Simulation summary

Ni₈CuRhAl₁₀ [I4/mmm] by PET-OMat-S (machine-learned potential) → average volume per atom 12.3 Å³/atom
PtPd₂Te₃Se₃ [P3m1] by MACE-MPA-0 (machine-learned potential) (remark: without LO-TO splitting) → highest optical phonon frequency at Γ 171 cm⁻¹
Re₃Pd₅ [P2/m], on the lattice of Mn3Pd5 by DFT (PBEsol) → DOS within ~0.4 eV of EF 1.143 states/eV per atom
BaNiO3 [P63mc], +0.75% biaxial strain in the (0001) plane by PET-MAD-S 1.6 (machine-learned potential) (remark: doubtful) → average volume per atom 13.4 Å³/atom; vs experiment: unstrained BaNiO3 (P63mc): volume 13.20 Å³/atom (diffraction)
Au₅LaS₄ [P1̄] by evGW0@r2SCAN → theoretical minimum direct band gap 1.557 eV
Y₂Ni₄In₃ [P3̄m1], on the lattice of Y2Pd4In3 by r2SCAN+rVV10 → DOS within ~0.2 eV of EF 0.675 states/eV per atom
Ga₅Al₃Se₅S₃ [P3m1], at 6 GPa by TASK → average electron effective mass 0.71 mₑ
PtRhNiAl₃ [P4mm], -1.2% uniaxial strain along [110] by HSE06 hybrid DFT → average volume per atom 13.1 Å³/atom
BiTlF₆ [Fm3̄m] by HSE06 hybrid DFT → theoretical minimum direct band gap 4.332 eV, directionally averaged hole effective mass (harmonic mean) 0.693 mₑ
ZrSnSe₄ [P2/m] by vdW-DF-C09 → DOS within ~0.2 eV of EF 0.286 states/eV per atom
InAlPAs [Pmm2] by TPSSh → theoretical electronic band gap 1.78 eV
Zr₂FeIn₃ [P6₃/mmc] by MACE-MPA-0 (machine-learned potential) (remark: not the ground state) → frequency of the lowest Γ-point optical mode (negative values denote imaginary frequencies) -46.47 cm⁻¹
URuGa5 [P4/mmm], +3.6% shear strain between [110] and [001] by r2SCAN meta-GGA (remark: not the ground state) → magnetic moment per atom 0.32 μB per atom
Hg₃Sn₃Se₄Te₂ [C2/m] by DFT (PBEsol) → E_form -0.22 eV atom⁻¹
PtGe [P63/mmc] by PET-OMat-S (machine-learned potential) → G_VRH 46.04 GPa, isotropic Young's modulus in the Voigt–Reuss–Hill (VRH) scheme 123.3 GPa, elastic stiffness coefficient c11 158.0 GPa, elastic stiffness coefficient c12 95.98 GPa, elastic stiffness coefficient c13 86.27 GPa, elastic stiffness coefficient c33 345.7 GPa
C₄₆H₅₄Si₂ [P1̄], at 2 GPa by vdW-DF-C09 → average electron effective mass 2.42 mₑ